nickel monoxide (NiO) [R-3m] by MACE-MPA-0 (machine-learned potential) → Voigt–Reuss–Hill shear modulus 116.8 GPa, polycrystalline Young's modulus (Hill) 293.1 GPa, VRH Poisson's ratio 0.255, polycrystalline longitudinal sound velocity 7.409 km s⁻¹, polycrystalline transverse sound velocity 4.250 km s⁻¹, Debye characteristic temperature from elastic data 661.6 K; vs lab value: shear modulus 89.5 GPa (trigonal, single crystal, 300 K, Hill average from single-crystal constants, ultrasonic pulse), Young's modulus 231.9 GPa (single crystal, 298 K, Voigt-Reuss-Hill average of measured pseudocubic elastic constants), Poisson's ratio 0.28 (single crystal, 298 K, Voigt-Reuss-Hill average of measured pseudocubic elastic constants), longitudinal speed of sound 6.58 km/s (trigonal, single crystal, 296 K, Hill average from single-crystal constants, ultrasonic pulse), transverse speed of sound 3.651 km/s (trigonal, single crystal, 296 K, Hill average from single-crystal constants, ultrasonic pulse), Debye temperature 579.2 K (trigonal, single crystal, 296 K, from elastic constants, ultrasonic pulse)
Ge2CO6 [C2] by MACE-MPA-0 (machine-learned potential) → Voigt–Reuss–Hill shear modulus 39.51 GPa, polycrystalline Young's modulus (Hill) 100.7 GPa, VRH Poisson's ratio 0.274, polycrystalline longitudinal sound velocity 5.644 km s⁻¹, polycrystalline transverse sound velocity 3.150 km s⁻¹, Debye characteristic temperature from elastic data 459.5 K
HfSSe [P3m1] by DFT (LDA) → Voigt–Reuss–Hill shear modulus 28.48 GPa, polycrystalline Young's modulus (Hill) 68.81 GPa, elastic stiffness coefficient c11 138.0 GPa, elastic stiffness coefficient c12 27.27 GPa, elastic stiffness coefficient c13 8.38 GPa
Ba3SnNb2O9 (barium tin niobium oxide) [P4/mmm] by MACE-MPA-0 (machine-learned potential) → Voigt–Reuss–Hill shear modulus 74.09 GPa, polycrystalline Young's modulus (Hill) 186.8 GPa, elastic stiffness coefficient c11 247.2 GPa, elastic stiffness coefficient c12 71.97 GPa, elastic stiffness coefficient c13 72.40 GPa, elastic stiffness coefficient c33 243.5 GPa
FeS [Fm-3m] by PET-OMat-S (machine-learned potential) (remark: not the ground state) → Voigt–Reuss–Hill shear modulus 22.72 GPa, polycrystalline Young's modulus (Hill) 62.42 GPa, elastic stiffness coefficient c11 157.5 GPa, elastic stiffness coefficient c12 45.01 GPa, elastic stiffness coefficient c44 11.06 GPa, VRH Poisson's ratio 0.374
CdZn2S3 (cadmium zinc sulfide) [P3m1] by Stillinger-Weber (force field) → Voigt–Reuss–Hill shear modulus 34.50 GPa, polycrystalline Young's modulus (Hill) 90.75 GPa, elastic stiffness coefficient c11 136.6 GPa, elastic stiffness coefficient c12 56.35 GPa, elastic stiffness coefficient c13 54.73 GPa, elastic stiffness coefficient c33 132.0 GPa
Cd3HgS4 [P-43m], on the lattice of Cd3HgSe4 by DFT (LDA) → Voigt–Reuss–Hill shear modulus 20.16 GPa, polycrystalline Young's modulus (Hill) 50.76 GPa, elastic stiffness coefficient c11 52.31 GPa, elastic stiffness coefficient c12 26.53 GPa, elastic stiffness coefficient c44 27.20 GPa
Na3Sb [P63/mmc], on the lattice of Na3As by PET-OMAD-S (machine-learned potential) → Voigt–Reuss–Hill shear modulus 18.02 GPa, polycrystalline Young's modulus (Hill) 46.10 GPa, elastic stiffness coefficient c11 69.48 GPa, elastic stiffness coefficient c12 27.65 GPa, elastic stiffness coefficient c13 11.57 GPa, elastic stiffness coefficient c33 73.26 GPa
barium lithium hydride (LiBaH3) [Pm-3m] by LAK → Voigt–Reuss–Hill shear modulus 39.42 GPa, polycrystalline Young's modulus (Hill) 88.89 GPa, elastic stiffness coefficient c11 87.30 GPa, elastic stiffness coefficient c12 16.01 GPa, elastic stiffness coefficient c44 42.16 GPa
Y3Sc2InN6 [P3m1] by PET-MAD-S 1.6 (machine-learned potential) → Voigt–Reuss–Hill shear modulus 113.9 GPa, polycrystalline Young's modulus (Hill) 277.9 GPa, elastic stiffness coefficient c11 325.7 GPa, elastic stiffness coefficient c12 89.19 GPa, elastic stiffness coefficient c13 78.05 GPa, elastic stiffness coefficient c33 345.4 GPa
HfTaVC2 (hafnium tantalum vanadium carbide) [R3m] by PET-OMat-S (machine-learned potential) → Voigt–Reuss–Hill shear modulus 130.8 GPa, polycrystalline Young's modulus (Hill) 326.9 GPa, elastic stiffness coefficient c11 407.1 GPa, elastic stiffness coefficient c12 115.1 GPa, elastic stiffness coefficient c13 124.9 GPa, elastic stiffness coefficient c33 413.4 GPa
Ga5PAs3Sb [Cm] by PET-MAD-S 1.6 (machine-learned potential) → Voigt–Reuss–Hill shear modulus 40.30 GPa, polycrystalline Young's modulus (Hill) 99.46 GPa, VRH Poisson's ratio 0.234, Vickers hardness (empirical model) 6.086 GPa, polycrystalline longitudinal sound velocity 4.743 km s⁻¹, polycrystalline transverse sound velocity 2.795 km s⁻¹